DFT results

rock-salt RbF in Fm-3m by revPBE+D3 → elastic modulus C33 49.4 GPa, elastic modulus C44 9.6 GPa, elastic modulus C66 9.6 GPa; vs measured: C44 = 9.1 GPa (rock salt, single crystal)
CoTa2O6 in P42/mnm by HSEsol → a 4.714 Å, c 9.074 Å; vs measured: a = 4.74, c = 9.18 Å (tetragonal, FeTa2O6 type)
B4C in Cm by RPBE → cell volume per atom 7.4 Å³ per atom
thallium sesquioxide (Tl2O3) in Ia-3 by LDA → a 10.489 Å; vs measured: a = 10.539 Å (powder, 295 K, X-ray diffraction)
BaIn2O4 in P21/c by MS2 → E_f -1.92 eV/atom
RbBiGeS4 in P2_1/c by r2SCAN+rVV10 → E_f -0.77 eV/atom
zinc-blende CuCl in F-43m by SCAN → calculated Eg (direct) 0.91 eV; vs measured: band gap = 3.4 eV (0 K)
α-iron tetraphosphide in P2_1/c by HSEsol → calculated band gap Eg 2.00 eV; vs measured: band gap = 0.32 eV (monoclinic, 300 K, thermal gap, twice the resistivity activation energy, resistivity vs temperature)
stibnite Sb2S3 in Pnma by rVV10 → orientation-averaged shear modulus G 14.4 GPa, E_iso 37.4 GPa, orientation-averaged Poisson's ratio 0.299, elastic modulus C11 36.1 GPa, elastic modulus C12 19.2 GPa, elastic modulus C13 17.7 GPa
Ni2TaAl in Fm-3m by r2SCAN+D4 → a 5.923 Å; vs measured: a = 5.96 Å
Mn4Nb2O9 in P-3c1 by revPBE → static dielectric constant 26.9; vs measured: static permittivity = 16 (at microwave frequency)
Zn2Mo3O8 in P6_3mc, DFT+U geometry obtained with the r2SCAN functional by G₀W₀@r2SCAN, plus r2SCAN's shift by spin-orbit coupling → calculated band gap Eg 2.90 eV; vs measured: band gap = 1.55 eV (single crystal, photoelectrochemical photocurrent spectrum)
n = 2 Ruddlesden–Popper Sr3Ti2O7 by BEEF-vdW → E_f -3.15 eV/atom
rocksalt lithium bromide by SCAN → E_f -1.74 eV/atom; vs measured: formation enthalpy = -83.9 kcal/mol (NaCl type, 298 K)
Pb7Bi4Se13 in C2/m by RPBE (remark: it relaxed far from the starting structure) → cell volume per atom 32.6 Å³ per atom; vs measured: volume = 28.43 Å³/atom (100 K, diffraction)
platinum diselenide (PtSe2) in P-3m1 by r2SCAN+D4 → a 3.725 Å, c 5.384 Å; vs measured: a = 3.724, c = 5.062 Å (trigonal, C6)